Simulation summary

## C9H4Cl3IO (space group P-1)
r²SCAN+SOC results
bandgap (r2SCAN, SOC included): 3.57 eV

## CsSc5S8 (space group C2/m, No. 12)
r²SCAN+SOC results
bandgap (r2SCAN, SOC included): 1.86 eV

## AgP3O8 (space group C2/m, No. 12)
r²SCAN+SOC results
bandgap (r2SCAN, SOC included): 3.47 eV

## C13H9AlBCl6N (space group P-1)
r²SCAN+SOC results
bandgap (r2SCAN, SOC included): 1.93 eV

## Rb3Cd2ZnF9 (space group P-3m1, No. 164)
r²SCAN+SOC results
bandgap (r2SCAN, SOC included): 4.06 eV

## Ca3La2UP6 (space group C2/m, No. 12)
r²SCAN+SOC results
bandgap (r2SCAN, SOC included): 0.64 eV

## CsSiF5 (space group Imm2, No. 44)
r²SCAN+SOC results
bandgap (r2SCAN, SOC included): 7.55 eV

## ScTaPd2Sn2 (space group Pmn21, No. 31)
r²SCAN+SOC results
bandgap (r2SCAN, SOC included): 0.39 eV

## Bi2OSe2 (space group Ibam)
r²SCAN+SOC results
bandgap (r2SCAN, SOC included): 0.87 eV

## Rb2Sc2ZrS6 (space group C2/m, No. 12)
r²SCAN+SOC results
bandgap (r2SCAN, SOC included): 1.85 eV

## K4SnO4 (space group P-1, No. 2)
r²SCAN+SOC results
bandgap (r2SCAN, SOC included): 2.98 eV

## BaAgAs (space group I41md, No. 109)
r²SCAN+SOC results
bandgap (r2SCAN, SOC included): 0.22 eV

## KNO3 phase IV (space group Pnma, No. 62)
r²SCAN+SOC results
bandgap (r2SCAN, SOC included): 3.97 eV

## GaGeS3 (space group C2/m, No. 12)
r²SCAN+SOC results
bandgap (r2SCAN, SOC included): 1.67 eV

## C4H10HgS2 (space group C2/c, No. 15)
r²SCAN+SOC results
bandgap (r2SCAN, SOC included): 3.16 eV

## Rb3KAu2H6 (space group P-3m1, No. 164)
r²SCAN+SOC results
bandgap (r2SCAN, SOC included): 2.13 eV

## K3OsH7 (space group Fmm2)
r²SCAN+SOC results
bandgap (r2SCAN, SOC included): 3.04 eV

## In5AlCl8 (space group F-43m, No. 216)
r²SCAN+SOC results
bandgap (r2SCAN, SOC included): 3.29 eV

## ScCl3·6H2O (space group P21/c, No. 14)
r²SCAN+SOC results
bandgap (r2SCAN, SOC included): 4.95 eV

## BaScBS4 (space group P21/m, No. 11)
r²SCAN+SOC results
bandgap (r2SCAN, SOC included): 1.75 eV

## C12H18Br2N2O2 (space group P-1)
r²SCAN+SOC results
bandgap (r2SCAN, SOC included): 1.84 eV

## In6WO12 (space group R-3, No. 148)
r²SCAN+SOC results
bandgap (r2SCAN, SOC included): 2.71 eV

## SrCa2SnSe4 (space group P2/m, No. 10)
r²SCAN+SOC results
bandgap (r2SCAN, SOC included): 1.99 eV

## Rb3AuH6 (space group I4/mmm)
r²SCAN+SOC results
bandgap (r2SCAN, SOC included): 1.65 eV

## NaIn2AlCl6 (space group P-3m1)
r²SCAN+SOC results
bandgap (r2SCAN, SOC included): 4.03 eV

## CsBi2CuS4 (space group Cmc21, No. 36)
r²SCAN+SOC results
bandgap (r2SCAN, SOC included): 0.26 eV

## rock-salt NaF (space group Fm-3m)
r²SCAN+SOC results
bandgap (r2SCAN, SOC included): 7.26 eV
experiment: band gap = 11.5 eV

## SrCa2Te3 (space group P-3m1)
r²SCAN+SOC results
bandgap (r2SCAN, SOC included): 1.69 eV

## RbOCN (space group Ima2, No. 46)
r²SCAN+SOC results
bandgap (r2SCAN, SOC included): 5.22 eV

## (H3O)LiSO4 (space group Pna21)
r²SCAN+SOC results
bandgap (r2SCAN, SOC included): 6.46 eV

## Cs2ThBr6 (space group P-3m1, No. 164)
r²SCAN+SOC results
bandgap (r2SCAN, SOC included): 4.27 eV

## CuSc5S8 (space group F-43m)
r²SCAN+SOC results
bandgap (r2SCAN, SOC included): 1.20 eV